First-principles data

Task: estimate the r²SCAN+rVV10 result for TaWSSe3 (P-3m1) (at 8 GPa).
Answer: mean atomic volume 19 Å³ per atom

Q: What does SevenNet-l3i5 (machine-learned potential) give for rhombohedral LaScAl₂O₆ (R32)?
A: The mean atomic volume is 10 Å³ per atom.

Task: estimate the DFT (PBEsol) result for CrCo2PdN (P4/mmm).
Answer: mean atomic volume 11 Å³ per atom

Task: estimate the DFT (PBEsol) result for cubic CoTa (Pm3̄m) (remark: not the ground state).
Answer: mean atomic volume 14 Å³ per atom

Q: What does PET-OMAD-S (machine-learned potential) give for orthorhombic Hg₄LaZn (Pmma)?
A: The mean atomic volume is 23 Å³ per atom.

Task: estimate the CHGNet 0.3.0 (machine-learned potential) result for A15 Ta₃Sn.
Answer: mean atomic volume 19 Å³ per atom
Measurements on it find a volume of 18.36 Å³/atom (diffraction).

Q: What does r2SCAN meta-GGA give for TlSe-type InGaSe₂ (I4/mcm)?
A: The mean atomic volume is 26 Å³ per atom.

Q: What does r2SCAN meta-GGA give for MoNbRu4Co2 (Pmm2)?
A: The mean atomic volume is 13 Å³ per atom.

Task: estimate the DFT-LDA result for trigonal Sc₆AsN₅ (P31m) (remark: doubtful: it relaxed to a cell whose proportions differ from the given one's by over 8%).
Answer: mean atomic volume 15 Å³ per atom

Task: estimate the r2SCAN meta-GGA result for rhombohedral Mg₂Sn₂S₃Se (R3̄m).
Answer: mean atomic volume 22 Å³ per atom

Q: What does r²SCAN+D3(BJ) give for ScHf2As (Cmcm)?
A: The mean atomic volume is 20 Å³ per atom.

Q: What does HSE06 hybrid DFT give for monoclinic K₂FeO₂F₄ (C2/m) (remark: doubtful: two programs disagree under PBEsol)?
A: The mean atomic volume is 15 Å³ per atom.

Task: estimate the HSE06 hybrid DFT result for tetragonal CoAl₂ (I4/mmm).
Answer: mean atomic volume 12 Å³ per atom

Task: estimate the SevenNet-0 (machine-learned potential) result for trigonal Mg₂Y₃Sn (P3̄m1) (under biaxial strain of -1.2% in the (0001) plane).
Answer: mean atomic volume 27 Å³ per atom

Task: estimate the CHGNet 0.3.0 (machine-learned potential) result for monoclinic IrMn₃Ag₂ (Pm) (under biaxial strain of -1% in the (001) plane).
Answer: mean atomic volume 15 Å³ per atom

Task: estimate the HISS result for tetragonal Mn₂In₃ (P4/m) (remark: not the ground state).
Answer: mean atomic volume 22 Å³ per atom